- CaSi2 (I4/mmm): DFT (r2SCAN) density of states within about 0.2 eV of the Fermi energy 0.316 states/eV per atom, average electron speed at the Fermi level 10.71 10⁵ m/s, energy relative to the R-3m (form 1) phase 277.1 meV per atom
- Fe3Co2Ni7 (Pmmm): rSCAN density of states within about 0.4 eV of the Fermi energy 0.540 states/eV per atom, spin polarisation near the Fermi level -48.08 %, highest spin magnetic moment among all atomic sites 3.099 μB
- ErNbO4 (I-4m2): DFT (PBEsol) lattice parameter a 3.993 angstrom, lattice parameter c 10.81 angstrom, crystal density 6.247 g/cm3, mean nearest-neighbour distance 2.005 angstrom, minimum first-shell coordination distance d_min of O 1.955 angstrom, distance from O to its farthest first-shell neighbor 2.132 angstrom
- GaScO3 (R-3), on the lattice of GaAlO3: DFT (PBEsol) calculated lowest direct band-gap energy E_dir 4.848 eV
- AgBiOCl2 (Cmcm): HSE06@PBE calculated electronic band gap 2.64 eV
- 14H-SiC (P3m1), +3% biaxial strain in the (10-10) plane: GFN1-xTB (tight binding) volume 11.8 Å³ per atom; vs lab value: unstrained SiC (P3m1): volume 10.35 Å³/atom (diffraction)
- BaCaF2Cl2 (R-3m), at 4 GPa: HSE06@PBE calculated electronic band gap 5.29 eV
- Cs2Pb2Cl5Br (Cmmm), +3% shear strain between [010] and [100]: PBE0@PBE calculated lowest direct band-gap energy E_dir 3.228 eV
- CoV2RuO6 (R3), +1% biaxial strain in the (0001) plane: DFT (r2SCAN) (remark: doubtful: the run may have ended in a false, metastable or unconverged electronic or spin state) density of states within about 0.2 eV of the Fermi energy 0.732 states/eV per atom, spin polarisation near the Fermi level 31.63 %, highest spin magnetic moment among all atomic sites 1.719 μB, ΔE vs. the undeformed cell 25.75 meV per atom, mean in-plane normal stress in the tension-positive convention 3.143 GPa
- W2GeSi (P-6m2): DFT (PBEsol) volume 15.1 Å³ per atom
- InNbO4 (P-4m2): DFT (PBEsol) direction-averaged hole mass mh (harmonic mean) 1.640 m₀
- PbBaZr2O6 (P4/mmm), +1% uniaxial strain along [100]: PET-MAD-S 1.6 (machine-learned potential) volume 14.7 Å³ per atom
- CaCdGeP2 (P63mc): DFT (PBEsol) (remark: without LO-TO splitting) highest optical phonon frequency at Γ 305 cm^-1
- cubic double perovskite CoPb2TeO6: DFT (PBE) (remark: not the ground state) volume 13.1 Å³ per atom; vs lab value: volume 12.82 Å³/atom (diffraction)
- In3P2As (Imm2): PET-OMat-S (machine-learned potential) formation enthalpy -0.23 eV per atom
- InGaS2 (P-3m1): PET-OMAD-S+D3(BJ) (machine-learned potential) formation enthalpy -0.63 eV per atom
- Ga5AlSb6 (Cm): TPSS calculated electronic band gap 0.00 eV
- ScGaN2 (P4/mmm), on the lattice of ScInN2: rSCAN (remark: doubtful) density of states within about 0.2 eV of the Fermi energy 0.034 states/eV per atom
- SnAs2Se4, sheet: rev-vdW-DF2 mean nearest-neighbour distance 2.706 angstrom, vertical distance between the top and bottom atoms 10.36 angstrom, lattice parameter a 3.881 angstrom, mean bond length between the As site and its 6 nearest neighbours 2.747 angstrom
- CaTaBiO6 (F-43m): MACE-MPA-0+D3(BJ) (machine-learned potential) volume 14.9 Å³ per atom
- AuBiZr2O6 (P4/mmm): SevenNet-0 (machine-learned potential) volume 14.3 Å³ per atom
- stishovite (SiO2) (P42/mnm), -3.6% uniaxial strain along [110], other dimensions held: WC calculated lowest direct band-gap energy E_dir 5.753 eV; vs lab value: unstrained SiO2 (P42/mnm): optical gap 8.75 eV (single crystal, 290 K, optical absorption threshold)
- FeSbO4 (Cmmm), -1.2% uniaxial strain along [010]: hybrid DFT (HSE06) highest spin magnetic moment among all atomic sites 4.077 μB
- TiVO3 (R3c), -1.6% biaxial strain in the (11-20) plane: DFT (PBE) perpendicular strain ε⊥ along the (11-20) normal 0.435 %
- Ag9NiSn3 (P31m): DFT (PBE) volume 18.9 Å³ per atom
- CuAuO2 (R-3m), at 2 GPa: DFT (PBE) lattice parameter a 3.026 angstrom, lattice parameter c 18.25 angstrom, crystal density 10.07 g/cm3, mean nearest-neighbour distance 2.020 angstrom, minimum first-shell coordination distance d_min of O 2.019 angstrom, distance from O to its farthest first-shell neighbor 2.024 angstrom
- Ce2CoAgIn (Pmc21), +2% biaxial strain in the (100) plane, other dimensions held: MACE-MPA-0 (machine-learned potential) ΔE vs. the undeformed cell 7.590 meV per atom, mean in-plane normal stress in the tension-positive convention 2.506 GPa
- wurtzite LiCl: DFT (r2SCAN) volume 20.3 Å³ per atom; vs lab value: LiCl (Fm-3m): volume 17.00 Å³/atom (diffraction)
- FeCoSn2 (P6/mmm), +2.4% biaxial strain in the (0001) plane: DFT (PBE) density of states within about 0.4 eV of the Fermi energy 0.857 states/eV per atom, spin polarisation near the Fermi level -11.36 %, highest spin magnetic moment among all atomic sites 2.090 μB, ΔE vs. the undeformed cell 15.36 meV per atom, mean in-plane normal stress in the tension-positive convention 5.555 GPa
- Ge3C (P-3m1): DFT (PBEsol) formation enthalpy 0.54 eV per atom
- ZnCl2 (R-3m): DFT (PBE) (remark: doubtful) direction-averaged hole mass mh (harmonic mean) 1.766 m₀
- CuAsBr4 (C2/m), at 1.5 GPa: PBE+D3(BJ) lattice parameter a 12.06 angstrom, cell length b 3.724 angstrom, lattice parameter c 6.570 angstrom, crystal density 5.213 g/cm3, mean nearest-neighbour distance 2.625 angstrom, minimum first-shell coordination distance d_min of Br 2.592 angstrom